DFT results

optB88-vdW predicts that CoAl (space group Imma) (remark: doubtful: it includes the strain energy of another functional's geometry) has an energy relative to the R-3m order of -34.08 meV/atom. r²SCAN+rVV10 gives ordered In0.5Ga0.5Se (space group P-3m1, No. 164) a volume of 27 Å³/atom. GGA-PBEsol gives YSc2N3 (space group C2/m) (+1% biaxial strain in the (001) plane) a calculated band gap of 0.0 eV. PET-OMAD-S (machine-learned potential) gives Cd3SnS4 (space group Pm-3m, No. 221) (remark: without LO-TO splitting) a highest zone-center phonon of 235 cm-1. GGA-PBEsol predicts that Sr2HfMnO6 (space group P4/mmm, No. 123) (uniaxial [001] strain of -2%) (remark: not the ground state; doubtful) has a density of states within about 0.2 eV of the Fermi level of 0.209 states/eV per atom and a spin polarisation near the Fermi level of 90.63 %. GGA-PBEsol predicts that MgZnO2 (space group R3m) has a calculated smallest direct gap of 1.548 eV. Measurements on MgZnO2 (alloy, P63mc) find a band gap of 4.5 eV (film). PET-OMAD-S (machine-learned potential) gives ScYN2 (space group P2/m, No. 10) a formation energy of -1.9 eV/atom. GGA-PBE gives Cr2CN (space group P4/mmm, No. 123) (remark: not the ground state) a bulk modulus of 242 GPa. GGA-PBEsol gives WMoN2 (space group P3m1) a volume of 10 Å³/atom. GGA-PBE gives ScBi2FeO6 (space group R3, No. 146) (ε_biax = +1% in the (0001) plane) a largest spin moment on one atom of 3.923 μB, a hole mass (harmonic mean over directions) of 3.325 m_e, an energy relative to the unstrained cell of 2.238 meV/atom and a mean in-plane stress, positive in tension of 2.615 GPa. LDA gives Pb3AsPO8 (space group R3m, No. 160) (4 GPa) (remark: doubtful) a hole mass (harmonic mean over directions) of 1.498 m_e. LAK gives B2 MgAu (space group Pm-3m) a density of states within about 0.2 eV of the Fermi level of 0.265 states/eV per atom and a mean Fermi velocity of 13.83 10⁵ m/s. PET-OMat-S (machine-learned potential) predicts that WCr2B3 (space group Amm2, No. 38) (ε_biax = -1% in the (001) plane) has an energy relative to the unstrained cell of 3.176 meV/atom and a mean in-plane stress, positive in tension of -5.620 GPa. MACE-MPA-0 (machine-learned potential) predicts that magnesium peroxide (space group P42/mnm, No. 136) has a formation energy of -1.2 eV/atom. In experiments on MgO2 (Pa-3), the formation enthalpy is -622 kJ/mol (298 K). HSE gives gamma-silver iodide a calculated smallest direct gap of 2.050 eV. In the lab, it shows a band gap of 2.8 eV (zincblende). GGA-PBEsol gives InTaC2 (space group P63mc, No. 186) (with the lattice vectors of InVC2) a lowest optical phonon at the zone centre (negative if imaginary) of 35.86 cm⁻¹. PW91 predicts that ordered Cd0.5Zn0.5Se (space group R3m, No. 160) has a calculated smallest direct gap of 0.705 eV. Experimentally, Cd0.5Zn0.5Se (alloy, F-43m) has a band gap of 2.1 eV (experimental value quoted from Adachi's 2009 compilation). revTPSS predicts that HfZrTi2O8 (space group I-4, No. 82) has a volume of 11 Å³/atom. r²SCAN gives PdZnPb2O6 (space group R3, No. 146) a hole mass (harmonic mean over directions) of 1.710 m_e. PET-OMAD-S (machine-learned potential) gives rock-salt aluminum nitride a shear modulus (Hill average) of 222.2 GPa, a Young's modulus (Hill average) of 515.2 GPa, an elastic constant C11 of 441.1 GPa, an elastic constant C12 of 157.6 GPa, an elastic constant C44 of 300.2 GPa and a Poisson's ratio (Hill average) of 0.159. As measured, AlN (P63mc) has a shear modulus of 126 GPa (ceramic, hot-pressed) and a Poisson's ratio of 0.25 (ceramic, 298 K). As measured, AlN (wurtzite, P63mc) has a Young's modulus of 300 GPa (ceramic). PET-OMAD-S (machine-learned potential) gives Ta3W2C5 (space group I4/mmm) (+1.6% biaxial strain in the (001) plane, other dimensions held) an energy relative to the unstrained cell of 13.21 meV/atom and a mean in-plane stress, positive in tension of 11.86 GPa. r²SCAN+rVV10 gives HfTe2 (space group P-3m1) (remark: doubtful: it includes the strain energy of another functional's geometry) a formation energy of -1.0 eV/atom. vdW-DF-cx gives NaLiNbS2 (space group P3m1, No. 156) a formation energy of -1.0 eV/atom. r²SCAN predicts that 3R-molybdenum disulfide (space group R3m, No. 160) has a calculated smallest direct gap of 1.867 eV.